First-principles data

With HSE06, we obtain for cubic Na3Sb in Fm-3m (+1% uniaxial strain along [001]) an atomic volume of 25.9 Å^3/atom. In experiments on unstrained Na3Sb (P63/mmc), the volume is 29.48 Å³/atom (diffraction).
Calculations on bismuth tantalum niobium oxide (Bi₂TaNbO₈) in P2 with r²SCAN yield a low-frequency dielectric constant of 55.1.
With r²SCAN, we obtain for tungsten aluminum carbide (W₂AlC) in P6₃/mmc a calculated density of 12.83 g/cm^3, an average nearest-neighbor distance of 2.286 Å, a cell parameter a of 2.980 Å, a c-axis length of 13.69 Å and a mean W-site bond distance (CN = 3) of 2.123 Å.
With SCAN, we obtain for gamma-GeTe in Pnma (+3% biaxial strain in the (001) plane) a computed minimum direct band gap of 0.632 eV.